Crystal & Space group & Case & measured & Theory & Remark & Result \\
\hline
L21 VFe$_{2}$Al & - & - & - & DFT (r2SCAN) & - & Poisson's ratio (Hill) 0.223; longitudinal acoustic velocity (polycrystalline average) 8.105 km s⁻¹; aggregate shear-wave velocity V$_{S}$ 4.840 km s⁻¹; Debye temperature derived from elastic moduli 710.4 K \\
HfZr$_{2}$TiO$_{8}$ & I-42m & - & - & PBE0 & - & calculated lowest direct bandgap 6.033 eV \\
Pd & Fm-3m & - & bulk modulus 189 GPa (fcc, 293 K, adiabatic) & optB86b-vdW & - & compression modulus 188 GPa \\
cubic KNbO$_{3}$ & - & - & KNbO3 (P4mm): volume 12.98 Å³/atom (diffraction) & MS2 & - & mean atomic volume 13.1 Å3/atom \\
O3-NaCrO2 & R-3m & -3% uniaxial strain along [1-100] & - & MACE-MPA-0+D3(BJ) (machine-learned potential) & not the ground state & energy difference ΔE with respect to the unstrained lattice 7.207 meV atom⁻¹; uniaxial tensile stress (negative in compression) -7.243 GPa \\
Ta$_{2}$S$_{5}$ & Pbam & at 3 GPa & - & DFT (r2SCAN) & - & density 5.098 g/cm³; mean NN distance 2.309 angstrom; shortest Ta–X distance (X any atom) 2.285 angstrom \\
Pb2OS & P-4m2 & - & - & rev-vdW-DF2 & - & E$_{f}$ -0.61 eV/atom \\
GeSi$_{2}$N$_{4}$ & Pm & - & - & GFN1-xTB (tight binding) & - & calculated band gap 3.73 eV \\